Computed values

Q: What does r2SCAN give for tetragonal BaF2 (P4/nmm, #129)?
A: The volume is 18.1 Å³/atom.
In the lab, BaF2 (Fm-3m) shows a volume of 19.86 Å³/atom (diffraction).

Q: What does MACE-MPA-0 (machine-learned potential) give for orthorhombic SnTiO3 (Amm2, #38)?
A: The volume is 13.7 Å³/atom.

Task: estimate the r2SCAN result for TaV3O8 (R-3).
Answer: volume 9.5 Å³/atom

Task: estimate the PBEsol result for tetragonal Ta8Ru3Cu (P4/mmm, #123).
Answer: volume 16.1 Å³/atom

Task: estimate the LDA result for tetragonal La2Zn5In3 (P-4m2, #115).
Answer: volume 20.9 Å³/atom

Q: What does rev-vdW-DF2 give for orthorhombic Al3Ga4N4P3 (Imm2, #44) (+4.5% uniaxial deformation along [010])?
A: The volume is 15.1 Å³/atom.

Q: What does EAM (force field) give for tetragonal PtCu8 (I4/mmm, #139)?
A: The volume is 11.7 Å³/atom.

Q: What does PBEsol give for Ba3PbO4 (Amm2)?
A: The volume is 20.0 Å³/atom.

Q: What does LDA give for orthorhombic CdHgSSe (P2221, #17)?
A: The volume is 26.4 Å³/atom.

Task: estimate the r2SCAN result for tetragonal TaRh2Al (P4/mmm, #123) (-2% uniaxial deformation along [110]).
Answer: volume 14.3 Å³/atom

Task: estimate the HSE06 result for cubic Ag7Cd (Fm-3m, #225).
Answer: volume 18.0 Å³/atom

Q: What does PBEsol give for monoclinic Ti3Si5Ge (C2, #5)?
A: The volume is 14.1 Å³/atom.

Task: estimate the r2SCAN result for In2Al4AsPSb4 (Cm).
Answer: volume 28.6 Å³/atom

Task: estimate the LAK result for tetragonal CsRbSnI6 (P42/mmc, #131).
Answer: volume 45.6 Å³/atom

Q: What does PET-MAD-S 1.6 (machine-learned potential) give for rhombohedral Cu7S5SeTe (R3m, #160) (P = 9 GPa)?
A: The volume is 17.0 Å³/atom.

Q: What does PET-OMAD-S (machine-learned potential) give for orthorhombic Na4Si3Ge (Pmm2, #25) ((010) in-plane biaxial strain of +0.5%)?
A: The volume is 23.7 Å³/atom.